- HfTiTe4 (space group Imma), (110) surface, 5.5 Å film: PBEsol electron affinity 4.87 eV
- PtCoGe, (010) slab, about 9 Å thick (on the ordered crystal's own axes), with Ir for the outermost Co: HSE06 computed band gap 0.00 eV
- BaAl₄S₇ (space group #31): HSE06 lattice constant a 14.98 Å, lattice constant b 6.264 Å, lattice constant c 5.916 Å [lab value: a = 14.814, b = 6.218, c = 5.891 Å (293 K, diffraction, on the paper's own axes)]
- NbMo₂Ir (space group #40): r²SCAN density of states within about 0.4 eV of the Fermi level 0.963 states/eV per atom